Within r2SCAN, VO3 [R-3m] is found to have a density of 3.323 g/cm³, a lattice constant a of 5.188 Å and a lattice constant c of 6.363 Å.

CoV2S6 [C2/m] was studied in rVV10, where its density equals 3.653 g/cm³, its mean distance to the nearest neighbour equals 2.270 Å, its lattice constant a equals 13.11 Å, its lattice constant b equals 3.267 Å, its lattice constant c equals 7.856 Å and its β of the conventional cell equals 107.4 °.

CaIr2B2 [Fddd] was studied in r2SCAN, where its density equals 10.12 g/cm³, its mean distance to the nearest neighbour equals 2.252 Å, its lattice constant a equals 5.946 Å, its lattice constant b equals 9.244 Å, its lattice constant c equals 10.66 Å and its mean distance from the Ca site to its 24 nearest neighbours equals 3.353 Å. As measured, it has a = 5.877, b = 9.257, c = 10.727 Å (diffraction, on the paper's own axes).

Ba2Al3NiGe4 [C222] was studied in PBEsol, where its density equals 5.518 g/cm³, its mean distance to the nearest neighbour equals 2.662 Å, its lattice constant a equals 5.937 Å, its lattice constant b equals 12.03 Å, its lattice constant c equals 5.939 Å and its mean distance from Al to its 4 nearest neighbours equals 2.580 Å.

CaTl2Cl4 [C2/m] was studied in PBEsol, where its density equals 4.807 g/cm³, its mean distance to the nearest neighbour equals 2.823 Å, its lattice constant a equals 13.25 Å, its lattice constant b equals 4.033 Å, its lattice constant c equals 8.596 Å and its β of the conventional cell equals 117.4 °.

Within r2SCAN, Ru2CoAl3 [P4/mmm] is found to have a density of 7.471 g/cm³, a mean distance to the nearest neighbour of 2.533 Å, a lattice constant a of 2.940 Å, a lattice constant c of 8.793 Å and a mean distance from the Ru site to its 14 nearest neighbours of 2.726 Å.

Within HSE06, Rb2HgSiSe4 [I-42m] is found to have a density of 4.907 g/cm³, a mean distance to the nearest neighbour of 2.642 Å, a lattice constant a of 8.365 Å, a lattice constant c of 6.920 Å and a mean distance from the Rb site to its 14 nearest neighbours of 3.761 Å.

Within r2SCAN, MnPd2Pb [Fm-3m] (+2.4% (001) biaxial strain) is found to have a density of 11.34 g/cm³, a mean distance to the nearest neighbour of 2.830 Å, a shortest distance from Pd to its first shell of neighbours of 2.830 Å, a longest distance from Pd to its first shell of neighbours of 2.830 Å and a strain normal to the (001) plane of -3.934 %.

Within r2SCAN, ZrRuFeSn [F-43m] (+2.4% strain applied along the [110] axis) is found to have a density of 9.478 g/cm³, a mean distance to the nearest neighbour of 2.723 Å, a shortest distance from Ru to its first shell of neighbours of 2.728 Å, a longest distance from Ru to its first shell of neighbours of 2.780 Å and a mean transverse strain of -0.585 %.

SrPdAs [I41md] was studied in r2SCAN, where its density equals 6.363 g/cm³, its mean distance to the nearest neighbour equals 2.759 Å and its mean distance from Pd to its 3 nearest neighbours equals 2.500 Å.

GaAlPN [P-4m2] was studied in r2SCAN, where its density equals 3.891 g/cm³, its mean distance to the nearest neighbour equals 2.076 Å, its lattice constant a equals 3.507 Å, its lattice constant c equals 9.833 Å and its mean distance from the N site to its 4 nearest neighbours equals 2.017 Å.

ordered Hg0.4Zn0.6S0.2Se0.8 [R3m] was studied in r2SCAN, where its density equals 6.375 g/cm³, its mean distance to the nearest neighbour equals 2.457 Å, its lattice constant a equals 4.103 Å, its lattice constant c equals 50.67 Å and its mean distance from the Hg site to its 4 nearest neighbours equals 2.605 Å.

Ti2MoCu6 [P6/mmm] was studied in r2SCAN, where its density equals 8.226 g/cm³, its mean distance to the nearest neighbour equals 2.456 Å, its lattice constant a equals 7.291 Å, its lattice constant c equals 2.512 Å and its mean distance from the Mo site to its 14 nearest neighbours equals 2.701 Å.

Within r2SCAN, CuZrSe2 [P-3m1] is found to have a density of 6.765 g/cm³, a mean distance to the nearest neighbour of 2.648 Å, a lattice constant a of 3.766 Å, a lattice constant c of 6.248 Å and a mean distance from the Cu site to its 6 nearest neighbours of 2.618 Å.

Within r2SCAN, MoB4 [P63/mmc] is found to have a density of 5.608 g/cm³, a mean distance to the nearest neighbour of 1.820 Å, a lattice constant a of 2.947 Å, a lattice constant c of 10.96 Å and a mean distance from the Mo site to its 8 nearest neighbours of 2.272 Å. When it is measured, the density is 6.176 g/cm³.

ordered Cs0.5Rb0.5ZnP [P-3m1] was studied in r2SCAN, where its density equals 4.180 g/cm³, its mean distance to the nearest neighbour equals 2.800 Å, its lattice constant a equals 4.088 Å, its lattice constant c equals 11.28 Å and its mean distance from the Rb site to its 12 nearest neighbours equals 3.600 Å.

Within r2SCAN, Li3Ti3Ir3SnSi2 [Imm2] is found to have a density of 9.087 g/cm³, a mean distance to the nearest neighbour of 2.550 Å, a lattice constant a of 4.276 Å, a lattice constant b of 12.85 Å, a lattice constant c of 6.093 Å and a mean distance from Sn to its 8 nearest neighbours of 2.707 Å.

ordered Sr0.5Ca0.5AuZn [P-3m1] was studied in r2SCAN, where its density equals 7.734 g/cm³, its mean distance to the nearest neighbour equals 2.833 Å, its lattice constant a equals 4.525 Å, its lattice constant c equals 7.901 Å and its mean distance from the Zn site to its 3 nearest neighbours equals 2.612 Å.

Within r2SCAN, Zr2Rh6B [Fm-3m] is found to have a density of 10.46 g/cm³, a mean distance to the nearest neighbour of 2.233 Å, a lattice constant a of 8.015 Å and a mean distance from the Zr site to its 12 nearest neighbours of 2.834 Å.

Within r2SCAN, MnFeCo2Ni8 [Fmm2] is found to have a density of 8.854 g/cm³, a mean distance to the nearest neighbour of 2.455 Å, a lattice constant a of 4.994 Å, a lattice constant b of 7.027 Å, a lattice constant c of 14.93 Å and a mean distance from Fe to its 12 nearest neighbours of 2.503 Å.

Cs4STe [R-3m] was studied in r2SCAN, where its density equals 3.644 g/cm³, its mean distance to the nearest neighbour equals 3.605 Å, its lattice constant a equals 6.050 Å, its lattice constant c equals 29.81 Å and its mean distance from the Cs site to its 10 nearest neighbours equals 4.062 Å.

CuGePAs [R3m] was studied in r2SCAN, where its density equals 5.052 g/cm³, its mean distance to the nearest neighbour equals 2.313 Å, its lattice constant a equals 3.774 Å, its lattice constant c equals 19.35 Å and its mean distance from the Cu site to its 4 nearest neighbours equals 2.304 Å.

Within r2SCAN, ordered Ta0.25Nb0.75Cr2 [P-4m2] is found to have a density of 8.820 g/cm³, a mean distance to the nearest neighbour of 2.578 Å, a lattice constant a of 4.882 Å, a lattice constant c of 6.918 Å, a mean distance from Ta to its 16 nearest neighbours of 2.893 Å and a mean distance from Nb to its 16 nearest neighbours of 2.897 Å.

Within HSE06, Cs2HfI6 [Fm-3m] is found to have a density of 4.727 g/cm³, a mean distance to the nearest neighbour of 3.153 Å, a lattice constant a of 11.92 Å and a mean distance from the I site to its first shell of neighbours of 2.849 Å. In experiments on it, a = 11.609 Å (crystal structure determination).